Simulation summary

When CoAsTe (space group P213) is calculated with r²SCAN, the formation energy from the elements is -0.19 eV/atom.
We ran HSE on ThB2O5 (space group P21/c) and found that its formation energy from the elements is -3.06 eV/atom.
We ran r²SCAN on Fe3Ni5Si (space group P4/mmm, #123) and found that its formation energy from the elements is -0.16 eV/atom.
We ran r²SCAN on Co2TlAs2 (space group I4/mmm, #139) and found that its formation energy from the elements is -0.09 eV/atom.
When PdGe64 (space group R-3m) is calculated with r²SCAN, the formation energy from the elements is 0.02 eV/atom.
We ran r²SCAN on La3SmInSbAs3 (space group P4/nmm, #129) and found that its formation energy from the elements is -1.53 eV/atom.
We ran HSEsol on Ag16Cd7PdSi8Se24S8 (space group Cm, #8) and found that its formation energy from the elements is -0.45 eV/atom.
We ran r²SCAN on Y6AgBi2 (space group P-62m, #189) and found that its formation energy from the elements is -0.59 eV/atom.
Measurements on GeS (Pnma) find a formation enthalpy of -69 kJ/mol (298 K). We ran r²SCAN+rVV10 on germanium monosulfide (space group Pmn2_1, #31) and found that its formation energy from the elements is -0.23 eV/atom.
When La3Mg3Ni2Cu (space group P-62m, #189) is calculated with r²SCAN, the formation energy from the elements is -0.21 eV/atom.
We ran r²SCAN on Ti2Pt2AlSb (space group P-4m2, #115) and found that its formation energy from the elements is -0.98 eV/atom.
When CsTa28Nb16Bi8 (space group P4/mmm, #123) is calculated with r²SCAN, the formation energy from the elements is -0.03 eV/atom.
We ran GGA-PBEsol on Hf6ReZn5 (space group Cmmm, #65) and found that its formation energy from the elements is -0.27 eV/atom.
We ran r²SCANh on Ca12Cr11TaO48 (space group C222, #21) and found that its formation energy from the elements is -2.44 eV/atom.
We ran r²SCAN on AlTaN2 (space group P63mc) and found that its formation energy from the elements is -1.22 eV/atom.
In experiments on LiMnO2 (I41/amd), the formation enthalpy is -836.3 kJ/mol. When tetragonal lithium manganese(III) oxide (space group I4_1/amd, #141) is calculated with r²SCANh, the formation energy from the elements is -2.20 eV/atom.
We ran r²SCAN on BaZn2Si2 (space group I4/mmm, #139) and found that its formation energy from the elements is -0.35 eV/atom.
In the lab, OsSi2 (Cmce) shows a formation enthalpy of -24.6 kcal/mol (298 K). We ran r²SCAN on OsSi2 (space group Cmce) and found that its formation energy from the elements is -0.48 eV/atom.
We ran r²SCAN on Y2MgBe2Si2O10 (space group P2_1/c, #14) and found that its formation energy from the elements is -3.35 eV/atom.
When Ag3TaF8 (space group P1, #1) is calculated with r²SCAN+rVV10, the formation energy from the elements is -2.41 eV/atom.
When ScZrBi (space group I4/mmm) is calculated with r²SCAN+rVV10, the formation energy from the elements is -0.60 eV/atom.
We ran r²SCAN on Ta3Be2Si (space group Fd-3m) and found that its formation energy from the elements is -0.26 eV/atom.
When aluminum thiophosphate (space group P-42c, #112) is calculated with HSE, the formation energy from the elements is -0.69 eV/atom.
When Y3As5O12 (space group R3) is calculated with HSE, the formation energy from the elements is -2.21 eV/atom.
We ran r²SCAN+U on GdAg7Mn7InF48 (space group P1) and found that its formation energy from the elements is -2.25 eV/atom.
When Ba8BiZn4W3O24 (space group Pm-3m, #221) is calculated with r²SCAN, the formation energy from the elements is -2.51 eV/atom.
When Ti6TlB11 (space group P-6m2) is calculated with r²SCAN, the formation energy from the elements is -1.00 eV/atom.
We ran r²SCAN on Ta2CSe (space group R-3m, #166) and found that its formation energy from the elements is -0.77 eV/atom.
When Cu15IrB16Se16S16 (space group P1, #1) is calculated with r²SCANh, the formation energy from the elements is -0.31 eV/atom.
We ran r²SCAN on Nb4Rh17Te4 (space group C222, #21) and found that its formation energy from the elements is -0.49 eV/atom.
We ran r²SCAN on Ir3Pt5P3 (space group I4_1md, #109) and found that its formation energy from the elements is -0.38 eV/atom.
When BiMgSbO6 (space group P321, #150) is calculated with r²SCAN+rVV10, the formation energy from the elements is -1.72 eV/atom.